Fe2V4O13 in P21/c | r²SCAN+U (remark: without LO-TO splitting) | ω_max(Γ) 1031 cm⁻¹
Ca2La2MgTi3O12 in P1 | HSE06 (remark: without LO-TO splitting) | ω_max(Γ) 791 cm⁻¹
Mg2Ge3O8 in C2/m | r2SCAN (remark: without LO-TO splitting) | ω_max(Γ) 770 cm⁻¹
wolframite-type scandium tantalate | HSE06 (remark: without LO-TO splitting) | ω_max(Γ) 841 cm⁻¹
ZnInGaSe4 in I-4 | r²SCANh (remark: without LO-TO splitting) | ω_max(Γ) 252 cm⁻¹
Mg2TeSe in R3m | r²SCAN+rVV10 (remark: without LO-TO splitting) | ω_max(Γ) 304 cm⁻¹
Y2MoO6 in C2/c | r²SCAN+U+rVV10 (remark: without LO-TO splitting) | ω_max(Γ) 875 cm⁻¹
Bi24Nb2O41 in P222 | r2SCAN (remark: without LO-TO splitting) | ω_max(Γ) 805 cm⁻¹
alpha-cobalt metavanadate | r²SCAN+U (remark: without LO-TO splitting) | ω_max(Γ) 932 cm⁻¹
Pb4ZrTi3O12 in I4mm | r²SCANh (remark: without LO-TO splitting) | ω_max(Γ) 850 cm⁻¹
MoO3 (molybdenum trioxide) in Pbcn | PBEsol (remark: without LO-TO splitting) | ω_max(Γ) 1017 cm⁻¹; vs experiment: MoO3 (orthorhombic alpha, Pnma): highest zone-centre phonon 994 cm⁻¹ (powder, micro-Raman)
Li3B3As2O9 in P21/c | r²SCANh (remark: without LO-TO splitting) | ω_max(Γ) 1584 cm⁻¹
MgZn3Se4 in I-42m | HSEsol (remark: without LO-TO splitting) | ω_max(Γ) 299 cm⁻¹
Al2Te4O11 in P21/c | HSE06 (remark: without LO-TO splitting) | ω_max(Γ) 866 cm⁻¹
YWO4 in Cmmm | r²SCAN+U (remark: without LO-TO splitting) | ω_max(Γ) 828 cm⁻¹
LiNbO3-type ZnSnO3 in R3c | r2SCAN (remark: without LO-TO splitting) | ω_max(Γ) 699 cm⁻¹
KZrF5 in P-1 | PBE0 (remark: without LO-TO splitting) | ω_max(Γ) 595 cm⁻¹
Sr2Nb2O7 (strontium pyroniobate) in C2/m | r2SCAN (remark: without LO-TO splitting) | ω_max(Γ) 868 cm⁻¹; vs experiment: Sr2Nb2O7 (Cmc21): highest zone-centre phonon 864.9 cm⁻¹ (300 K, Raman scattering)
zinc-blende ZnS in F-43m | r2SCAN (remark: without LO-TO splitting) | ω_max(Γ) 273 cm⁻¹; vs experiment: highest zone-centre phonon 278 cm⁻¹ (at 16 K, by Raman scattering)
Zn2Si2As3P in C2 | HSEsol (remark: without LO-TO splitting) | ω_max(Γ) 477 cm⁻¹
Na2MgSnS4 in P2/m | r²SCAN+rVV10 (remark: without LO-TO splitting) | ω_max(Γ) 329 cm⁻¹
zinc-blende cadmium sulfide | r2SCAN (remark: without LO-TO splitting) | ω_max(Γ) 228 cm⁻¹; vs experiment: CdS (F-43m): highest zone-centre phonon 246 cm⁻¹ (film, 4.1 nm, 100 K, in situ resonant Raman)
NaV3O7 in C2 | r²SCAN+U (remark: without LO-TO splitting) | ω_max(Γ) 890 cm⁻¹
Mg3Ge9B36C in R3m | r2SCAN (remark: without LO-TO splitting) | ω_max(Γ) 1062 cm⁻¹